Calculated properties

## SiCO4 (space group Cmmm, #65), at p = 2 GPa
GW (G₀W₀@PBE) results
computed E_gap: 3.74 eV

## Y4IrCuZn2 (space group R-3m)
PBEsol results
enthalpy of formation: -0.45 eV/atom

## CaPbZr2O6 (space group Pmm2, #25)
PBEsol results
volume per atom: 14.3 Å^3/atom

## Ga2PSb (space group P3m1)
BLYP results
density of states within about 0.2 eV of the Fermi energy: 0.069 states/eV per atom

## Hf3ZrO8 (space group P-4m2, #115), +2% (100) biaxial strain
PET-MAD-S 1.6 (machine-learned potential) results
energy relative to the unstrained structure: 8.112 meV per atom
average of the two in-plane principal stresses (tension taken as positive): 5.444 GPa

## Cd2STe (space group R3m, #160)
PBEsol results
cell length a: 4.351 Å
c-axis length: 21.43 Å
volumetric mass density: 5.450 g cm⁻³
mean nearest-neighbor separation: 2.598 Å

## NbPtSe2Te2 (space group P2/m, #10)
PBE+D3(BJ) results
average distance from the Nb site to its 6 nearest neighbors: 2.664 Å

## Ba2FeNbO6 (space group P4/mmm), -2% biaxial strain in the (110) plane
PBEsol results
remark: not the ground state
magnetic moment per atom: 0.37 μB per atom

## SnSiC2 (space group P63mc, #186), +0.75% axial strain in the [11-20] direction
PBEsol results
reciprocal of the direction-averaged inverse hole effective mass: 0.501 m₀
energy relative to the unstrained structure: 0.625 meV per atom
stress along the uniaxial loading direction (positive for tension): 2.222 GPa

## KSrCO3F (space group P-6m2, #187), +1.5% strain along [0001], no Poisson relaxation
HSE06@PBE results
computed E_gap: 5.93 eV
experiment: unstrained KSrCO3F (P-6m2): optical gap 6.36 eV (single crystal, UV transmission cut-off wavelength)

## berndtite (tin(IV) sulfide) (space group P-3m1, #164)
r2SCAN+rVV10 results
computed lowest direct band-gap energy E_dir: 2.224 eV
experiment: smallest direct gap 2.88 eV (CdI2 type, single crystal, forbidden direct transitions, optical absorption)

## ErPtCu4 (space group F-43m, #216)
PET-OMat-S (machine-learned potential) results
bulk elastic modulus: 131 GPa